Calculated properties

Within DFT (r2SCAN), AgMg2GaTe4 [I-42m] (remark: signs depend on the cell's orientation) is found to have a second-harmonic coefficient (d14) of -38.3 pm/V.
Within r²SCAN + SOC, n-type carriers in Al2TiO5 [Cmc21] is found to have a Seebeck coefficient at 600 K (doping 1e+18 per cm³) of -799 μV/K, a Seebeck coefficient at 600 K (doping 1e+19 per cm³) of -600 μV/K, a Seebeck coefficient at 600 K (doping 1e+20 per cm³) of -402 μV/K and a Seebeck coefficient at 600 K (doping 1e+21 per cm³) of -204 μV/K.
N-type carriers in CaYCuSe2S [Cmcm] was studied in r²SCAN + SOC, where its highest power factor over relaxation time (300 K) equals 4.2 ×10¹⁰ W/(m K² s), its highest power factor over relaxation time (600 K) equals 12 ×10¹⁰ W/(m K² s) and its highest power factor over relaxation time (900 K) equals 21 ×10¹⁰ W/(m K² s).
RuSbS [P21/c] was studied in DFT (r2SCAN), where its band gap's slope at 300 K (by thermal expansion) equals -0.02 meV/K, its band gap's zero point shift (by thermal expansion) equals -2 meV and its band gap's shift at 300 K (by thermal expansion) equals -6 meV.
ordered Hg0.5Zn0.5Te [Cm] was studied in r²SCAN+rVV10, where its mean phonon frequency (Hg) equals 61 cm-1, its mean phonon frequency (Zn) equals 135 cm-1 and its mean phonon frequency (Te) equals 113 cm-1.
C9H9Br2CuN2 [C2/m] was studied in HSE06 + SOC (remark: The electrons are so heavy that they may hop rather than move in bands, which the calculation assumes), where its undoped carriers of each sign (600 K) equals 1.5e+16 per cm³ and its undoped carriers of each sign (900 K) equals 9.7e+17 per cm³.
Within r²SCAN + SOC, mobile holes (h⁺) in LiTbGe [P-62m] (remark: The undoped crystal's own electrons and holes change the coefficient by 10 μV/K or more up to 10²⁰ per cm³ at 300 K, up to 10²⁰ at 600 K and up to 10²¹ at 900 K, and the second set's often at heavier doping and lower temperature too. Those values, of which some even have their sign reversed, hang on the overlap, and on giving electrons and holes the same relaxation time. r2SCAN can close a real gap. In the DFT code and without spin-orbit coupling, HSE06 gives these bands no gap) is found to have a Seebeck coefficient at 600 K (doping 1e+18 per cm³) of -37 μV/K, a Seebeck coefficient at 600 K (doping 1e+19 per cm³) of -33 μV/K, a Seebeck coefficient at 600 K (doping 1e+20 per cm³) of 17 μV/K and a Seebeck coefficient at 600 K (doping 1e+21 per cm³) of 75 μV/K.
ordered Sr0.25Ca0.75CO3 [R32] was studied in DFT (r2SCAN) (remark: signs depend on the cell's orientation), where its second-harmonic coefficient (d11) equals 1.40 pm/V.
half-Heusler LuPtSb was studied in DFT (r2SCAN), where its mean phonon frequency (Lu) equals 118 cm-1, its mean phonon frequency (Pt) equals 100 cm-1 and its mean phonon frequency (Sb) equals 138 cm-1.
Within DFT (r2SCAN), Ba3Sc(CO3)F7 [Cmcm] is found to have a volume of 15.4 Å³ per atom. Experimentally, Ba3Sc(CO3)F7 (Cmcm) has a volume of 15.43 Å³/atom (diffraction).
Within DFT (r2SCAN), LaTaO4 [C2/c] is found to have a highest phonon frequency of 820 cm-1, a highest longitudinal phonon frequency at gamma of 820 cm-1, a mean phonon frequency of 341 cm-1, a Debye temperature of the mean phonon frequency of 654 K, a widest phonon gap of 26 cm-1 and a zero point energy of 63.4 meV/atom.
Heusler ScCu2In [Fm-3m] was studied in DFT (r2SCAN), where its plasma energy equals 5.0 eV, its root mean square Fermi speed equals 0.63 ×10⁶ m/s, its states of both spins at Fermi level equals 0.39 per eV per atom, its electron phonon coupling lambda equals 0.29, its transport electron phonon coupling equals 0.32 and its phonon energy below which half of the transport coupling lies equals 12 meV.
Within HSE06 + SOC, n-type carriers in Ti3GaC2 MAX phase is found to have a Seebeck coefficient at 900 K (doping 1e+18 per cm³) of 19 μV/K, a Seebeck coefficient at 900 K (doping 1e+19 per cm³) of 19 μV/K, a Seebeck coefficient at 900 K (doping 1e+20 per cm³) of 19 μV/K and a Seebeck coefficient at 900 K (doping 1e+21 per cm³) of 19 μV/K.
CdGeO3 ilmenite [R-3] was studied in DFT (r2SCAN), where its electronic permittivity equals 4.20, its ionic permittivity equals 8.31, its refractive index equals 2.05, its birefringence equals 0.009, its reflectance below the gap equals 0.118 and its electronic polarisability equals 6.98 Å³ per formula unit.
Within DFT (r2SCAN), ordered Cd0.5Zn0.5Se0.5S0.5 [P3m1] is found to have a mean phonon frequency (Cd) of 101 cm-1, a mean phonon frequency (Zn) of 141 cm-1, a mean phonon frequency (Se) of 153 cm-1 and a mean phonon frequency (S) of 260 cm-1.
Within DFT (r2SCAN), sulvanite-type Cu3TaS4 is found to have an isochoric specific heat at 298 K of 0.361 J/(g K).
Within DFT (r2SCAN), La4O4S3 [Amm2] is found to have a theoretical non-polar reference's band gap of 1.95 eV.
Sc3PdAu2In3 [P-62m] was studied in DFT (r2SCAN), where its mean on site force constant (Sc) equals 86 N/m, its mean on site force constant (Pd) equals 127 N/m, its mean on site force constant (Au) equals 96 N/m and its mean on site force constant (In) equals 119 N/m.
Within DFT (r2SCAN), Ca4TbO(BO3)3 [Cm] is found to have a highest phonon frequency of 1367 cm-1, a highest longitudinal phonon frequency at gamma of 1363 cm-1, a mean phonon frequency of 464 cm-1, a Debye temperature of the mean phonon frequency of 890 K, a widest phonon gap of 280 cm-1 and a zero point energy of 86.3 meV/atom.
Mobile holes (h⁺) in Th2N2Te [I4/mmm] was studied in HSE06 + SOC, where its Seebeck coefficient at 300 K (doping 1e+18 per cm³) equals 376 μV/K, its Seebeck coefficient at 300 K (doping 1e+19 per cm³) equals 190 μV/K, its Seebeck coefficient at 300 K (doping 1e+20 per cm³) equals 72 μV/K and its Seebeck coefficient at 300 K (doping 1e+21 per cm³) equals 39 μV/K.
Mobile holes (h⁺) in Sr4Bi2O [P21/m] was studied in r²SCAN + SOC (remark: The undoped crystal's own electrons and holes change the coefficient by 10 μV/K or more up to 10¹⁹ per cm³ at 600 K and up to 10²⁰ at 900 K, and the second set's often at heavier doping and lower temperature too. Those values, of which some even have their sign reversed, hang on the gap, and on giving electrons and holes the same relaxation time. r2SCAN usually makes a gap too narrow. HSE06 gives these bands a gap of 0.14 eV), where its highest power factor over relaxation time (300 K) equals 3.1 ×10¹⁰ W/(m K² s), its highest power factor over relaxation time (600 K) equals 9.0 ×10¹⁰ W/(m K² s) and its highest power factor over relaxation time (900 K) equals 13 ×10¹⁰ W/(m K² s).
Within DFT (r2SCAN), Ca2MnAs2 [Cmc21] is found to have a formation energy of -1.17 eV per atom.
SrSe2O5 [P-1] was studied in DFT (r2SCAN) (remark: without LO-TO splitting), where its highest zone-center phonon equals 886 cm⁻¹.
CdV2(P2O7)2 [P-1] (at 600 K) was studied in r²SCAN+U, where its median free path (heat carriers) equals 1.3 nm, its median speed (heat carriers) equals 2.4 km/s and its median lifetime (heat carriers) equals 0.55 ps.